Calculated properties

[r²SCAN] Ni5Pt in P-6m2: total magnetic moment per atom = 0.67 μB/atom
[rVV10] MoS2SeTeW in Pm (remark: doubtful: it relaxed to a cell whose proportions differ from the given one's by over 8%): bulk modulus = 48 GPa
[HSE06] wurtzite zinc telluride in P63mc, biaxial ε∥ = +2%, (11-20) plane: out-of-plane strain normal to (11-20) = -1.311 %
[HSEsol] GaInSTe in P-3m1, biaxial ε∥ = -1.5%, (0001) plane: calculated direct gap Eg,dir = 0.339 eV
[HSE06] perovskite-type rubidium tantalate: V/N = 13.1 Å³ per atom; vs experiment: RbTaO3 (C2/m): volume 16.53 Å³/atom (diffraction)
[LDA] AgGaY2 in Fm-3m, keeping the MgY2Ag lattice: DOS within ~0.2 eV of EF = 0.835 states/eV per atom, average band velocity magnitude at EF = 2.473 10⁵ m/s
[GGA-PBEsol] Ga2InP3 in Cmc21, biaxial ε∥ = -1.2%, (100) plane (remark: doubtful): ⟨ε∞⟩ = 10.53, static refractive index n(0) averaged over directions = 3.246
[GGA-PBEsol] C3GeSi4 in Pmm2, biaxial ε∥ = +2%, (001) plane: DOS within ~0.2 eV of EF = 0.099 states/eV per atom, average in-plane stress (tensile positive) = 5.773 GPa
[GGA-PBEsol] hcp ruthenium, ε_[1-100] = -1%, uniaxial (remark: without LO-TO splitting): highest phonon wavenumber at q = 0 (without LO–TO splitting) = 263 cm^-1
[r²SCAN] FeN2 in Pnnm (remark: doubtful: it relaxed to a cell whose proportions differ from the given one's by over 8%): V/N = 8.1 Å³ per atom
[HISS] BiNb2O8Sb in Cm: calculated energy band gap = 3.79 eV
[sX-LDA] Al4As4InSb in Imm2, biaxial ε∥ = +1.5%, (001) plane: calculated energy band gap = 1.22 eV